First-principles data

Q: What does PET-OMAD-S (machine-learned potential) give for orthorhombic W2CoB2 (Immm, No. 71) (+0.5% uniaxial strain along [100])?
A: The atomic volume is 10.1 Å^3/atom.
As measured, unstrained W2CoB2 (Immm) has a volume of 10.26 Å³/atom (diffraction).